We ran r²SCAN on CeCoSi3 (space group I4mm) and found that its computed E_gap is 0.0 eV. In the lab, CeCoSi3 (I4mm) shows a band gap of 0 eV (BaNiSn3 type, a metal, no gap).

When AsFrS2 (space group Cc) is calculated with HSE, the computed E_gap is 3.4 eV.

When BBiLi6N2 (space group P1) is calculated with DD-r2SCANH with spin-orbit coupling, the computed E_gap is 2.2 eV.

We ran r²SCAN on GdHfTeI5 (space group P2/m) and found that its computed E_gap is 1.0 eV.

We ran HSE on BaLaO4Sc (space group P21) and found that its computed E_gap is 5.2 eV.

We ran HSEsol on CdCsNaTe2 (space group Cmme) and found that its computed E_gap is 2.4 eV.

When MnTi2O5 (space group Cmcm) is calculated with GGA-PBE, the computed E_gap is 0.8 eV.

We ran GGA-PBE on BrLi3O4S (space group P63mc) and found that its computed E_gap is 5.6 eV.

We ran HSE on double perovskite Ba2YSbO6 (space group Fm-3m) and found that its computed E_gap is 5.7 eV.

When K2LiAlP2 (space group Ibam) is calculated with DD-r2SCANH, the computed E_gap is 3.3 eV.

We ran HSE on LiBO2 (lithium metaborate) (space group Cmc21) and found that its computed E_gap is 7.0 eV. Experimentally, LiBO2 (P21/c) has an optical gap of 7.56 eV (vacuum-UV transmission cutoff).

When K2Zr2O5 (space group C2/c) is calculated with r²SCAN, the computed E_gap is 4.5 eV.

When AsRhSe3 (space group R-3) is calculated with HSE, the computed E_gap is 0.2 eV.

When CaF7TlZr (space group Cmcm) is calculated with HSE, the computed E_gap is 6.7 eV.

When tetragonal silver indium sulfide is calculated with an optimally tuned hybrid with spin-orbit coupling, the computed E_gap is 1.8 eV. When it is measured, the band gap is 1.9 eV (chalcopyrite, direct, at unspecified low temperature, electroreflectance).

We ran HSEsol on AuCl6CuK2 (space group P-1) and found that its computed E_gap is 1.4 eV.

When PtRb6S2 (space group Immm) is calculated with HSE, the computed E_gap is 2.8 eV.

We ran r2SCAN+U on F5RbTi (space group R32) and found that its computed E_gap is 5.8 eV.

When ClF4Li2Mn (space group C2/m) is calculated with r²SCAN, the computed E_gap is 1.7 eV.

When Al2Li3Na3P4 (space group Pmm2) is calculated with HSE, the computed E_gap is 2.1 eV.

When HgMo3Se3 (space group P63/m) is calculated with r²SCAN, the computed E_gap is 0.0 eV.

When Br3IZr2 (space group P-6m2) is calculated with HSE, the computed E_gap is 0.8 eV.

We ran r²SCAN on Ba5Ga5Pb (space group P-6m2) and found that its computed E_gap is 0.0 eV.

When BiPS4 (bismuth thiophosphate) (space group P4/nbm) is calculated with HSE06+D3, the computed E_gap is 1.2 eV.

We ran HSE on Be3N3Nb (space group P63/mmc) and found that its computed E_gap is 2.1 eV.

We ran HSE on layered α-lithium aluminum oxide and found that its computed E_gap is 8.4 eV.

We ran r²SCAN on In4Pt5Sc2 (space group P-3m1) and found that its computed E_gap is 0.0 eV.

We ran r2SCAN+U+rVV10 on Br5FFe2 (space group C2/c) and found that its computed E_gap is 1.6 eV.

We ran GGA-PBE on BaCuF4 (space group R-3) and found that its computed E_gap is 1.1 eV.

When CsY2CuSe4 (space group Cmcm) is calculated with HSE, the computed E_gap is 1.7 eV.

When zinc metagermanate ilmenite is calculated with HSE, the computed E_gap is 4.5 eV.

When AgCl6KPd (space group R3) is calculated with HSE, the computed E_gap is 1.2 eV.